We ran GGA-PBEsol on ilmenite-type CuVO3 [R-3, #148] and found that its mean atomic volume is 9.7 Å³/atom.
We ran PET-OMat-S (machine-learned potential) on TaNbCr2Mo8 [C2/m, #12] and found that its transverse acoustic velocity vT in polycrystalline form is 3.064 km s⁻¹ and its Debye temperature (elastic) is 409.6 K.
We ran HSE06 on the (0001) surface of Y4Ir2Pd [R-3m, #166] (film thickness 15.6 Å) and found that its DOS within ~0.2 eV of EF is 0.491 states/eV per atom.
When YAuIn [P-62m] is calculated with HSE06 (remark: doubtful), the DOS within ~0.2 eV of EF is 0.283 states/eV per atom.
When Ta substituting for V (site 3 of 5) in V11Ru [C2/m] (1 in 22) is calculated with MACE-MPA-0 (machine-learned potential), the ΔE_sub is 0.32 eV.
When a neutral iodine monovacancy (next to 2 Mg) in Cs2MgI4 [I4/mmm, #139] (35-atom supercell, referenced to the pure elements) is calculated with r2SCAN+rVV10 (remark: doubtful: it includes the strain energy of another functional's geometry), the formation enthalpy is 3.91 eV.
We ran HSE06 on Hf6Zr2N [Fm-3m] and found that its DOS within ~0.2 eV of EF is 0.738 states/eV per atom.
We ran HSE06 on the (100) surface of Au4In2SnSb [I4/mmm, #139] (film thickness 5.6 Å) (remark: doubtful) and found that its DOS within ~0.2 eV of EF is 0.314 states/eV per atom.
We ran BEEF-vdW on a neutral scandium monovacancy in Sc3RuCoGa4 [P3, #143] (supercell of 27 atoms) and found that its DOS within ~0.4 eV of EF is 0.631 states/eV per atom.
We ran GGA-PBEsol on the (010) surface of W2MoVO8 [Cmm2] (10.2 Å film) (remark: doubtful) and found that its surface formation energy is 1.49 J m-2.
When Mg substituting for Ag (5-fold site) in Ag2Mo2O7 [P-1] (1 in 8) is calculated with GGA-PBEsol, the ΔE_sub is -4.27 eV.
When Co substituting for Ge in hexagonal GeSb4Te7 [P-3m1] (1 in 4) is calculated with PBEsol+DMFT, the maximum PM-phase persistent d-shell moment is 1.722 μ_B and the maximum short-time (τ = 0) d-shell moment is 1.852 μ_B.
We ran r²SCAN on Bi substituting for Sn in HfPd9Sn2 [P4/mmm] (1 in 4) and found that its ΔE_sub is 1.19 eV.
We ran GGA-PBEsol on a neutral Al-on-P antisite in Ga3Al3N4P2 [P-4m2] (48-atom cell) (remark: doubtful: the moment doesn't fit the electron count, so bands are partly filled on this k-mesh) and found that its total magnetic moment per cell is 0.667 μ_B and its largest on-site spin moment is 0.111 μ_B.
We ran r²SCAN on the (0001) surface of NbNi3 [P6_3/mmc, #194] (film thickness 8.5 Å) and found that its mean distance to the closest neighbouring atom is 2.502 Å, its film thickness (nucleus to nucleus) is 6.296 Å and its smallest interatomic separation is 2.484 Å.
We ran SOGGA on SrPtIn [P-62m, #189] and found that its calculated band gap Eg is 0.00 eV.
When a sheet of AgCrP2S6 [P2/c] (2 layers) is calculated with r²SCAN (remark: not the ground state), the calculated band gap Eg is 1.36 eV. As measured, bulk AgCrP2S6 (P2/c) has an optical gap of 1.32 eV (300 K, absorption onset from transmission and reflection).
When Cd5HgO6 [C2/m, #12] is calculated with r²SCAN, the mean atomic volume is 13.3 Å³/atom.
When Ag3Au3Cu [Imm2, #44] is calculated with r²SCAN (remark: doubtful: the cell and its end members may not have kept one structure), the excess enthalpy over a mechanical mixture of Immm Ag6Cu and Immm Au6Cu is -50.56 meV per atom.
We ran r²SCAN on the (11-20) surface of BaSrZn2SiSn [P3m1, #156] (film thickness 8.9 Å) and found that its surface formation energy is 0.78 J m-2.
We ran r2SCAN+D3(BJ) on a freestanding sheet of Ca2PbI6 [P-31m, #162] (1L nanosheet) and found that its hole conductivity effective mass (directional harmonic mean) is 1.519 m0.
When a neutral native selenium interstitial in Mg3Cd3S2Se4 [P3m1, #156] (36-atom supercell, referenced to the pure elements) is calculated with r²SCAN, the formation enthalpy is 1.57 eV.
We ran HSE06 on the (110) surface of YScIrZn [F-43m, #216] (film thickness 7.1 Å) and found that its DOS within ~0.2 eV of EF is 0.580 states/eV per atom.
When gallium at the silicon position (site 1 of 3) in Ti3Mo2Si3C8 [P3m1, #156] (dopant: Ga, 16.7%) is calculated with GGA-PBEsol, the DOS within ~0.4 eV of EF is 0.342 states/eV per atom.
When the (100) surface of BaCuGa3 [I4mm, #107] (film thickness 4.4 Å) is calculated with r²SCAN, the DOS within ~0.2 eV of EF is 0.754 states/eV per atom.
When HfVS2Se2 [C2/m, #12] is calculated with rVV10, the DOS within ~0.2 eV of EF is 0.469 states/eV per atom, the spin polarization near the Fermi level is 83.40 %, the G_Hill is 23.83 GPa, the VRH Young's modulus is 59.63 GPa, the largest on-site spin moment is 1.143 μ_B and the isotropic Poisson ratio (VRH) is 0.251.
We ran GGA-PBEsol on La8AgCu2 [C2/m, #12] and found that its mean atomic volume is 28.6 Å³/atom.
We ran HSE06 on a neutral oxygen monovacancy (site 4 of 6) in SnTaNbO6 [Cm, #8] (27-atom supercell, referenced to the pure elements) and found that its formation enthalpy is 4.79 eV.
When indium at the tin position in Zr3Nb2Sn3 [P6_3/mcm, #193] (substituted fraction x = 1/12) is calculated with r2SCAN+SOC, the ΔE_sub is 0.49 eV.
We ran r²SCAN on the (100) surface of LaRh2B2N [I4/mmm, #139] (film thickness 5.8 Å) and found that its work function is 3.83 eV.
We ran GGA-PBEsol on Au3Cu2Ge [P4/mmm, #123] and found that its lowest optical phonon frequency at Γ (imaginary shown as negative) is 51.56 cm^-1.
When a freestanding sheet of ZrVSe4 [P2/m, #10] (1L nanosheet) is calculated with HISS, the calculated band gap Eg is 0.00 eV.